Q: What does DFT (r2SCAN) give for the barium strontium fluoride BaSrF2 in R-3m, rhombohedral?
A: The atomic volume is 28.3 Å^3/atom.

Task: estimate the vdW-DF3-opt2 result for AlB2-type MgB2 in P6/mmm.
Answer: atomic volume 9.5 Å^3/atom
Experimentally, it has a volume of 9.68 Å³/atom (diffraction).

Task: estimate the DFT-PBEsol result for TaRu8 intermetallic in I4/mmm, tetragonal.
Answer: atomic volume 13.8 Å^3/atom

Q: What does r2SCAN+D3(BJ) give for Au2TeBr6 in R-3, rhombohedral?
A: The atomic volume is 29.3 Å^3/atom.

Task: estimate the hybrid DFT (HSE06) result for Pt8Li intermetallic in I4/mmm, tetragonal.
Answer: atomic volume 14.7 Å^3/atom

Task: estimate the MACE-MPA-0 (machine-learned potential) result for CdZn2Hg3S3Se3 in Cm, monoclinic.
Answer: atomic volume 26.3 Å^3/atom

Task: estimate the DFT (r2SCAN) result for table salt in R3m, rhombohedral (+3% equibiaxial strain in (11-20)).
Answer: atomic volume 29.6 Å^3/atom
In experiments on unstrained NaCl (Fm-3m), the volume is 22.42 Å³/atom (295 K, diffraction).

Task: estimate the SevenNet-l3i5 (machine-learned potential) result for Ba4Ta2O9 in P63/m (+1.2% uniaxial strain along [1-100]).
Answer: atomic volume 18.4 Å^3/atom
In the lab, unstrained Ba4Ta2O9 (P63/m) shows a volume of 17.83 Å³/atom (diffraction).